When UGeSe (I4/mmm, tetragonal) (uniaxially strained by +1.5% along [001]) is calculated with HISS, the calculated bandgap is 0.00 eV.
When MgCuF₆ (C2/m, monoclinic) is calculated with SevenNet-0 (machine-learned potential) (remark: doubtful: it relaxed to a cell whose proportions differ from the given one's by over 8%), the average volume per atom is 14.2 Å3/atom.
We ran PBEsol on UCu₂Sn₂ (P4/nmm, tetragonal) and found that its formation enthalpy is 0.05 eV/atom.
We ran r²SCAN+rVV10 on ZrVMo2N4 (P2/m) (P2/m order with 44% unlike pairs) and found that its average volume per atom is 10.2 Å3/atom.
When Li₇TaO₆ (R3, rhombohedral) is calculated with G0W0+BSE, the E_b (lowest direct exciton) is 1.908 eV, the lowest bright exciton energy is 5.628 eV and the refractive index at λ = 589 nm from the Bethe–Salpeter equation is 1.875.
We ran AM05 on La₂BiAs (P4/mmm, tetragonal) and found that its density of states N(E) averaged over approximately E_F ± 0.2 eV is 0.119 states/eV per atom.
We ran WC on CaCrRh2 (P4/mmm) (at 6 GPa) and found that its net magnetic moment μ is 0.48 μB/atom.
When MgNbOsAl (F4̄3m, cubic) is calculated with PBEsol+DMFT, the largest paramagnetic-state d-shell local moment at long times is 0.048 μB and the largest instantaneous d-electron local moment is 1.711 μB.
We ran HSE06 on Be₂SnPbAs₄ (I4̄, tetragonal) and found that its calculated direct band gap is 0.810 eV.
We ran SevenNet-l3i5 (machine-learned potential) on LaPdInGa₂ (Imm2, orthorhombic) (+4.5% equibiaxial strain in (100), other strain components zero) and found that its energy relative to the unstrained structure is 42.84 meV atom⁻¹ and its mean biaxial stress (tension positive) is 6.166 GPa.
We ran r2SCAN on CaZn (Cmcm) and found that its lattice parameter a is 4.211 Å, its lattice parameter b is 11.17 Å, its lattice parameter c is 4.453 Å, its crystallographic density D_x is 3.343 g cm⁻³, its ⟨d_NN⟩ is 2.855 Å and its shortest interatomic distance involving Zn is 2.598 Å. Experimentally, it has a = 4.202, b = 11.61, c = 4.442 Å (quoted from ICSD entry 58944, on the paper's own axes) and a density of 3.23 g/cm³ (CrB type, X-ray density, X-ray diffraction).
When Mo₃Co₄Sn₂ (P3̄m1, trigonal) is calculated with HSE06, the calculated bandgap is 0.00 eV.
We ran vdW-DF-cx on Mo2AlN (P63/mmc) and found that its density of states N(E) averaged over approximately E_F ± 0.2 eV is 0.780 states/eV per atom.
When Mg₂PbZnTe₄ (Cm, monoclinic) (using the Mg₂CdZnTe₄ cell parameters) is calculated with MGGAC, the calculated direct band gap is 1.867 eV.
We ran PBEsol on MnPdNi₄ (F4̄3m, cubic) (tetrahedral spin order) and found that its ⟨d_NN⟩ is 2.447 Å.
We ran HSE06+D3(BJ) on C₁₀H₁₀I₄N₂Pt (C2/m, monoclinic) and found that its calculated bandgap is 1.37 eV.
We ran PBEsol on FePtAl (P63/mmc) and found that its bulk modulus B is 176 GPa.
We ran r2SCAN on NiTaF₆ (Fm3̄m, cubic) and found that its average volume per atom is 16.1 Å3/atom.
When Ba₃HfTi₂O₉ (Amm2, orthorhombic) ((010) plane strained biaxially by -0.75%) is calculated with r2SCAN, the energy relative to the unstrained structure is 1.807 meV atom⁻¹ and the mean biaxial stress (tension positive) is -2.565 GPa.
We ran LDA on AgNa₂Cl₃ (P3̄m1, trigonal) (remark: without LO-TO splitting) and found that its top zone-centre optical mode is 249 cm-1.
When HfCr₃Al₂C₂ (P3m1, trigonal) is calculated with SCAN, the density of states N(E) averaged over approximately E_F ± 0.2 eV is 0.572 states/eV per atom.
We ran HSE06 on GaAl3P2As2 (Amm2) (-0.8% biaxial strain in the (010) plane) and found that its calculated bandgap is 1.85 eV.
We ran PBEsol on Al₅PAs₃Sb (Imm2, orthorhombic) (using the Ga₅PAs₃Sb cell parameters) and found that its bulk modulus B is 74 GPa.
When Nb2W4Mo3 (P-3m1) is calculated with SevenNet-0 (machine-learned potential) (remark: without LO-TO splitting), the top zone-centre optical mode is 196 cm-1.
We ran PBEsol on V2Fe (I4/mmm) and found that its calculated bandgap is 0.00 eV.
We ran PBEsol on CGeSi₃ (C2/m, monoclinic) and found that its lattice parameter a is 11.74 Å, its lattice parameter b is 3.521 Å, its lattice parameter c is 8.943 Å, its crystallographic density D_x is 3.459 g cm⁻³, its ⟨d_NN⟩ is 2.048 Å and its conventional unit cell angle β is 118.7 deg.
We ran r2SCAN on TaWIrNi₅ (Amm2, orthorhombic) and found that its crystallographic density D_x is 14.28 g cm⁻³, its ⟨d_NN⟩ is 2.525 Å, its lattice parameter a is 4.262 Å, its lattice parameter b is 5.184 Å, its lattice parameter c is 8.950 Å and its ⟨d⟩ from the Ni site to its 12 NNs is 2.591 Å.
We ran HSEsol on Ga₅PAs₂Sb₂ (I4̄m2, tetragonal) and found that its electron effective mass m* is 0.06 mₑ.
We ran HSEsol on TlI-type tin monosulfide and found that its E_onset (α = 10 μm⁻¹) is 1.553 eV, its reflectance at 589 nm is 47.63 %, its 589 nm refractive index is 5.023, its Im(ñ) at 589 nm is 1.444, its 193 nm refractive index is 1.363 and its Im(ñ) at 193 nm is 2.181. In experiments on SnS (orthorhombic), the refractive index is 3.6 (single crystal, infrared, extrapolated to zero wavelength, excluding lattice and free-carrier parts, infrared reflection).
When Co₄CuAl₅ (R3̄m, rhombohedral) (+3% equibiaxial strain in (0001), other strain components zero) is calculated with v2-sregTM, the density of states N(E) averaged over approximately E_F ± 0.2 eV is 0.629 states/eV per atom.
When CClN (Pmmn, orthorhombic) is calculated with HSE06+D3(BJ), the calculated bandgap is 7.11 eV.
We ran r2SCAN on Ba₂CoCuN₂ (Pmmm, orthorhombic) and found that its net magnetic moment μ is 0.00 μB/atom.